DFT results

Crystal & Symmetry & Case & Functional & Remark & Result & experimental value \\
\hline
WN2 & P6422, hexagonal & temperature: 300 & PET-MAD, anharmonic (SCPH), at 300 K, on a structure that the potential relaxed and DFT didn't & - & equilibrium volume at room temperature (SCPH, MLIP) 20.68 Å3/atom & WN2 (R-3m): volume = 13.18 Å³/atom (diffraction) \\
cubic Laves phase LaAl2 (210) surface & - & - & r2SCAN+rVV10 & - & vacuum work function 3.33 eV & - \\
Sc2O3 & R-3c & interstitial Li & r2SCAN & - & excess volume of the cell with one added Li atom over the pristine cell 6.0 Å^3; change in the cell's net magnetic moment due to a single lithium interstitial 0.00 Bohr magnetons & - \\
Sc4Mg3 & I4/mmm, tetragonal & - & PBEsol & - & heat of formation -0.03 eV atom⁻¹ & - \\
MgCd2S3 & Cmc21, orthorhombic & - & r2SCAN+rVV10 & - & volume per atom 24.1 Å3/atom & - \\
Al8Ge & I4/mmm, tetragonal & Ne_i center & r2SCAN & - & excess volume of the cell with one added Ne atom over the pristine cell 42.4 Å^3; change in the cell's net magnetic moment due to a single neon interstitial 0.00 Bohr magnetons & - \\
β-InSe & P63/mmc, hexagonal & Cd_In center & r2SCAN+rVV10, against HSE06's band edges & - & trap depth of the deepest defect level, relative to the nearest band edge 0.18 eV; donor depth below Ec 1.02 eV; acceptor CTL w.r.t. VBM 0.18 eV; classical carrier capture barrier ΔEb 0.48 eV; E_peak of the acceptor emission 0.75 eV & - \\
ordered Cd0.8Zn0.2S & R3m, rhombohedral & - & r2SCAN & - & mass per unit volume 4.64 g/cm^3; formation energy with respect to competing phases 24 meV/atom; cohesive energy per atom 2.87 eV atom⁻¹ & - \\
Sn2OI2 & C2/m, monoclinic & - & HSE06 & - & heat of formation -0.80 eV atom⁻¹ & - \\
BaZn(CO3)2 & R-3, rhombohedral & - & r2SCAN+rVV10 & - & mass per unit volume 4.40 g/cm^3; formation energy with respect to competing phases 28 meV/atom; cohesive energy per atom 5.67 eV atom⁻¹ & - \\
AgAlS2 & P3m1, trigonal & - & HSE06 with spin-orbit coupling & - & calculated band-gap energy 2.84 eV & AgAlS2 (I-42d): band gap = 3.13 eV (single crystal, room-temperature gap) \\
TiTaN3 & Pnma & - & HSE06 & - & calculated minimum direct band gap 0.70 eV; calculated band gap including spin-orbit coupling 0.54 eV; mass per unit volume 9.32 g/cm^3; formation energy with respect to competing phases 210 meV/atom & - \\
Ag2Zn(CO3)2 (01-18) surface & R-3, rhombohedral & - & r2SCAN & - & ionization potential (IP) 5.62 eV & - \\
FeCo6 (010) surface & C2/m, monoclinic & - & r2SCAN & on (010), next to Co and Fe & activation barrier Ea for N2(ads) dissociation calculated with the r2SCAN functional 1.74 eV; N2 dissociation barrier starting from the gas-phase molecule at the r2SCAN level 1.44 eV; EFS(N2 dissociation, adjacent fragments, r²SCAN) -0.52 eV; ETS(N2 dissociation, r²SCAN) 1.436 eV & - \\
petzite Ag3AuTe2 & - & - & r2SCAN+rVV10 & - & calculated band-gap energy 0.23 eV & band gap = 0.58 eV (cubic petzite, powder, 300 K, UV-Vis-NIR diffuse reflectance) \\
Hf2CuAl3 (11-20) surface & R-3m, rhombohedral & - & r2SCAN & - & surface energy σ 1.98 J/m² & - \\